Compound & Symmetry & Case & Method & Result & lab value \\
\hline
BiLaS & #129 & - & PET-OMat-S (machine-learned potential) & atomic volume 28.2 A^3/atom & - \\
A15 PdV$_{3}$ & - & uniaxially strained by +0.5% along [111] & MEAM (force field) & strain energy E$_{s}$ 0.194 meV per atom; uniaxial normal stress (compression negative) 0.871 GPa & - \\
Ba2SrRu3O9 & R-3m & - & LDA & density of electronic states g(E) within roughly 0.4 eV on either side of the Fermi level 0.596 states/eV per atom & - \\
C4H10N2O2 & Pnma & -0.8% biaxial strain in the (100) plane & rVV10 & atomic volume 9.3 A^3/atom & unstrained C4H10N2O2 (Pnma): volume 10.03 Å³/atom (293 K, diffraction) \\